Calculated properties

Experiment gives Ge (P43212) a volume of 20.45 Å³/atom (diffraction). With Tersoff (force field), we obtain for ST12 Ge a volume of 21.8 Å3/atom.